HISS+SOC predicts that Cu3IrTa4 (Pmmm) (+2.25% uniaxial strain along [010], other dimensions held) has a computed band gap of 0.00 eV.
rev-vdW-DF2 predicts that H3PO4 (Cm) (at 2 GPa) has a computed band gap of 5.70 eV.
hybrid DFT (HSE06) gives KAlSe2 (I-42d) (at 2 GPa) a relative volume change of -7.171 %.
DFT-PBEsol predicts that D019 GaFe3 (P6_3/mmc) (+2% uniaxial strain along [0001]) has an E_strain of 3.595 meV atom⁻¹ and a tension-positive uniaxial stress of 5.572 GPa.
DFT (r2SCAN) gives β-WB (Cmcm) (-0.8% uniaxial strain along [010]) a lattice parameter along the a axis of 3.170 Å, a unit-cell edge length b of 8.382 Å, a unit-cell parameter c of 3.106 Å, a crystallographic density D_x of 15.66 g/cm³, a mean nearest-neighbour (NN) spacing of 2.097 Å and a shortest center-to-vertex distance in the W coordination polyhedron of 2.325 Å. Experiment gives WB (Cmcm) a = 3.135, b = 8.454, c = 3.066 Å (on the paper's own axes). Experiment gives unstrained WB (β, Cmcm) a density of 16 g/cm³.
hybrid DFT (HSE06) predicts that CaIn2Sb (P4/mmm) (at 4.5 GPa) has a computed band gap of 0.00 eV.
hybrid DFT (HSE06) gives Zr2PdAg3Al2 (P3m1) an E_f of -0.35 eV per atom.
vdW-DF3-opt2 gives AuIF6 (Fm-3m) a volume per atom of 21.7 A^3/atom.
DFT-PBEsol gives CoIr5 (Amm2) (spins parallel) (remark: doubtful) a net magnetic moment μ of 0.24 μB/atom.
TPSSh predicts that CuInSnTeSe3 (P1) has a computed band gap of 1.01 eV.
hybrid DFT (HSE06) predicts that Pb8S5Se3 (C2/m) (C2/m order with 38% unlike pairs) has a computed band gap of 0.84 eV.
TPSSh gives AgNCO (P2_1/m) (at 1.5 GPa) a computed band gap of 4.00 eV.
MGGAC predicts that Ga2CrSb2 (Ibam) has a net magnetic moment μ of 0.40 μB/atom.
DFT (r2SCAN) predicts that HgCdMgS3 (C222) has a hole conductivity effective mass (directional harmonic mean) of 0.465 m₀ and an energy relative to the ordered Imm2 structure of 0.213 meV atom⁻¹.
hybrid DFT (HSE06) predicts that wurtzite ZnS (+3.6% shear strain between [1-100] and [11-20]) has a mean nearest-neighbour (NN) spacing of 2.342 Å, a shortest center-to-vertex distance in the Zn coordination polyhedron of 2.342 Å and a maximum distance from Zn to its first-shell neighbors of 2.357 Å.
hybrid DFT (HSE06) gives PdFeTi2Sb2 (I-42d) (at 10 GPa) a volume per atom of 16.8 A^3/atom.